Within the Hubbard-I limit (on PBEsol, with multiplets scaled to measurement), TmTlTe$_{2}$ in No. 166 is found to have a f ion's valence in the Hubbard-I limit of 3 and an energy to bring an electron from the filled bands into the f shell, in the Hubbard-I limit of 2.0 eV.